First-principles data

1. half-Heusler TiPtGe (F-43m), +2% uniaxial strain along [001]: WC strain energy 2.347 meV atom⁻¹, longitudinal stress in uniaxial tension (+) or compression (−) 2.133 GPa
2. Pd2Zn3 (P-3m1): PBEsol N(E) within ~0.2 eV of EF 0.369 states/eV per atom
3. Sn2Mg2Sr (I4/mmm, #139), +2.4% strain along [110], no Poisson relaxation: r2SCAN N(E) within ~0.2 eV of EF 0.273 states/eV per atom, strain energy 3.119 meV atom⁻¹, longitudinal stress in uniaxial tension (+) or compression (−) 1.446 GPa
4. Cd2Ba3Sb4 (C2/m, #12): PET-OMat-S (machine-learned potential) V/N 36.1 Å³/atom; vs observed: volume = 34.31 Å³/atom (120 K, diffraction)